crystal, space group, system, measured, theory, result
ZrTa₃C₄, No. 12, -, -, DFT (r2SCAN), energy of formation -0.79 eV/atom
Cd₄ZnTe₅, No. 82, -, "Cd4ZnTe5 (alloy, F-43m): band gap 1.57 eV (300 K, optical transmission cut-on)", DD-r2SCANH with spin-orbit coupling, theoretical band gap 1.69 eV
RbBiSiS₄, No. 14, -, -, DFT (r2SCAN), net moment 0.00 μB/atom
(011̄2) AuScO₂ surface, No. 166, -, -, DFT (r2SCAN), ionization energy 5.07 eV
RbPO3, Pnma, -, -, hybrid DFT (HSE06), theoretical least direct gap 6.58 eV; theoretical band gap with spin-orbit coupling 6.58 eV; density 2.99 g/cm³; energy above competing phases 9 meV/atom
ErMoF₆, No. 225, -, -, r2SCAN+U, shear modulus 36 GPa; Young's modulus 95 GPa
Si₆O₁₁(C₄H₁₀N₂)(OH)₂, No. 15, "gap: HSE06, wavelength: 589, thickness: 500", -, "r2SCAN with independent particles and HSE06's gap, at long wavelengths", long-wave refractive index by independent particles 1.47; long-wave birefringence by independent particles 0.010
Th2PI2, P-3m1, -, -, r2SCAN+D4, energy of formation -1.54 eV/atom
Cs₂ZnTe₂, No. 72, "neutral Zn-site vacancy, Zn-rich limit", -, DFT (r2SCAN), defect formation energy 2.55 eV
Hf₂NiGe₂, No. 12, -, -, DFT (r2SCAN), elongation of the equilibrium shape 1.05; flatness of the equilibrium shape 1.05; share of the equilibrium shape on its main form of face 23.4 %; mean surface energy of the equilibrium shape 1.78 J/m²; formation energy of a 5 nm particle -0.503 eV per atom; sphericity of the equilibrium shape 0.94
Al₅Se₈, No. 216, -, -, DFT (PBEsol), density 4.57 g/cm³; energy above competing phases 55 meV/atom; states at Fermi level 0.57 per eV per atom
1T-nickel ditelluride, No. 164, -, -, rev-vdW-DF2, net moment 0.00 μB/atom
(112̄0) LuAl₃C₃ surface, No. 194, -, -, the study of adsorption in HSE06 (starting from r2SCAN's structures), adsorption energy of H by HSE06 -1.10 eV
Bi6MoO12, R-3, neutral O vacancy, -, DFT (r2SCAN), change of the net moment by a vacancy 0.00 μB
Ti2VC3, P-3m1, -, -, "RPA on RPBE's orbitals, for r2SCAN's lowest face", surface energy by the RPA 1.83 J/m²
Ca₂SnO₄ (calcium orthostannate), No. 55, -, band gap 5.05 eV, QSGW, theoretical band gap 6.45 eV
Y₅TeSe₄, No. 12, -, -, DFT (r2SCAN), energy of formation -1.90 eV/atom
Y₅HfN₆, No. 12, -, -, DFT (r2SCAN), energy of formation -1.98 eV/atom
half-Heusler ScAuSn, -, -, volume 22.04 Å³/atom (diffraction), hybrid DFT (HSE06), volume 22.5 Å³/atom
MnIn₂₄As₇Te₂₄, No. 1, -, -, r2SCAN+rVV10, energy of formation -0.34 eV/atom
HfNiGe, Pnma, -, -, DFT (r2SCAN), mean energy of a set of vacancies 2.11 eV
(101) melilite-type Ca₂ZnSi₂O₇ surface, -, -, -, band alignment in G0W0 (on r2SCAN's bands), ionisation energy by G0W0 8.51 eV; electron affinity by G0W0 at the most stable face 1.26 eV
(011̄2) LiTi₂Ir₃ surface, No. 164, -, -, DFT (r2SCAN), surface energy 2.54 J/m2
Ag2GeSeS2, Cmc21, -, -, DFT (PBEsol), volume 22.7 Å³/atom